Calculated properties

DFT-PBEsol predicts that wulfenite (PbMoO₄) has a formation energy of -1.92 eV/atom. As measured, it has a formation enthalpy of -1053 kJ/mol, or -1.819 eV/atom (298 K, Kubaschewski's thermochemical tables).

MACE-MPA-0 (machine-learned potential) gives NaLi2TlTe3 (P4/mmm) a shear modulus (Hill average) of 8.69 GPa, a Young's modulus (Hill average) of 23.39 GPa and a highest zone-centre vibration of the computed cell of 161.5 cm⁻¹.